Computed values

Within PBE, NbWS2Se2 in P-6m2 (remark: doubtful: it includes the strain energy of another functional's geometry) is found to have a heat of formation of -0.8 eV atom⁻¹.

Within LDA, breithauptite (NiSb) in P63/mmc is found to have a heat of formation of -0.2 eV atom⁻¹. Experimentally, it has a formation enthalpy of -66.2 kJ/mol (NiAs type, 298 K).

KZn4AsO3 in P-6m2 was studied in MS2 (remark: doubtful: it includes the strain energy of another functional's geometry), where its heat of formation equals -0.9 eV atom⁻¹.

ordered AgAl0.5Ga0.5Te2 in I-4 was studied in LDA (remark: doubtful: it includes the strain energy of another functional's geometry), where its heat of formation equals -0.2 eV atom⁻¹.

Within AM05, orthorhombic MgSiN2 (remark: doubtful: it includes the strain energy of another functional's geometry) is found to have a heat of formation of -1.3 eV atom⁻¹.

Within optB88-vdW, SrHfSbBi in R3m (remark: doubtful: it includes the strain energy of another functional's geometry) is found to have a heat of formation of -0.6 eV atom⁻¹.

Within r²SCAN, ordered W0.5Mo0.5SeTe in P-6m2 (remark: doubtful: it includes the strain energy of another functional's geometry) is found to have a heat of formation of -0.4 eV atom⁻¹.

ordered Ta1.5Nb0.5CrC3 in Pmm2 was studied in LDA (remark: doubtful: it includes the strain energy of another functional's geometry), where its heat of formation equals -0.4 eV atom⁻¹.

Nb2TaAsP2 in Cm was studied in WC (remark: doubtful: it includes the strain energy of another functional's geometry), where its heat of formation equals -0.9 eV atom⁻¹.

FeTiB2 in Pmn21 was studied in PET-OMat-S (machine-learned potential) (remark: not the ground state), where its heat of formation equals -0.6 eV atom⁻¹.

Ni5Gd in P6/mmm was studied in PBEsol, where its heat of formation equals -0.3 eV atom⁻¹. In experiments on it, the formation enthalpy is -165 kJ/mol (powder, direct synthesis calorimetry).

MnCoBaGe2 in Fdd2 was studied in SevenNet-0 (machine-learned potential), where its heat of formation equals -0.3 eV atom⁻¹.

Sn3InCu2Au2 in P3m1 was studied in MACE-MPA-0 (machine-learned potential), where its heat of formation equals -0.1 eV atom⁻¹.

CsKRb2Zr2F12 in P3m1 was studied in PBEsol, where its heat of formation equals -3.4 eV atom⁻¹.

Within MACE-MPA-0 (machine-learned potential), B6N3As2P in P31m is found to have a heat of formation of 0.0 eV atom⁻¹.

Within r2SCAN+rVV10, ordered Sn0.5Si0.5O2 in P-421m (remark: doubtful: it includes the strain energy of another functional's geometry) is found to have a heat of formation of -2.4 eV atom⁻¹.

Within SevenNet-0 (machine-learned potential), a free-standing 2D crystal of CrCoS2Br2 in Pmm2 (1-layer) (remark: doubtful: it includes the strain energy of another functional's geometry) is found to have a heat of formation of -0.6 eV atom⁻¹.

Hf4CN3 in I4/mmm was studied in MACE-MPA-0 (machine-learned potential), where its heat of formation equals -1.7 eV atom⁻¹.

Within SevenNet-l3i5 (machine-learned potential), ordered In0.2Ga0.4Al0.4Sb0.2As0.8 in Cm is found to have a heat of formation of -0.3 eV atom⁻¹.

Within PBEsol, ordered Sn0.25Si1.25Ge0.5C in P3m1 is found to have a heat of formation of 0.3 eV atom⁻¹.

Within MACE-MPA-0 (machine-learned potential), ordered In0.2Ga0.4Al0.4As0.2P0.8 in Cm is found to have a heat of formation of -0.4 eV atom⁻¹.

Within PET-OMat-S+D3(BJ) (machine-learned potential), InSc3Al2N6 in Cm is found to have a heat of formation of -1.4 eV atom⁻¹.

GaInLi3 in R3m was studied in PET-OMAD-S (machine-learned potential), where its heat of formation equals -0.3 eV atom⁻¹.

MoCrB4 in Immm was studied in RPBE (remark: doubtful: it includes the strain energy of another functional's geometry), where its heat of formation equals -0.3 eV atom⁻¹.

A free-standing 2D crystal of ordered Sn0.5Ge0.5Sb2Te4 in P2/m (1-layer) was studied in rev-vdW-DF2, where its heat of formation equals -0.1 eV atom⁻¹.

PdIrGe2 in Pmc21 was studied in r²SCAN, where its heat of formation equals -0.4 eV atom⁻¹.

Within PBE+D3, zincblende MgSe is found to have a heat of formation of -1.2 eV atom⁻¹. As measured, MgSe (phase not stated) has a formation enthalpy of -65.2 kcal/mol (298 K).

Within r²SCAN, NbSi6C7 in R3m is found to have a heat of formation of -0.2 eV atom⁻¹.

Within PBEsol, ordered Ba0.5Sr0.5Hf0.5Ti0.5O3 in F-43m is found to have a heat of formation of -3.3 eV atom⁻¹.

Rb2TeBr5Cl in I4mm was studied in MACE-MPA-0 (machine-learned potential), where its heat of formation equals -1.3 eV atom⁻¹.

ordered Sn0.5Si0.3Ge0.2 in R3m was studied in AM05+SOC (remark: doubtful: it includes the strain energy of another functional's geometry), where its heat of formation equals 0.2 eV atom⁻¹.

Fe3Mn in Cmmm was studied in PET-OMat-S (machine-learned potential), where its heat of formation equals 0.0 eV atom⁻¹.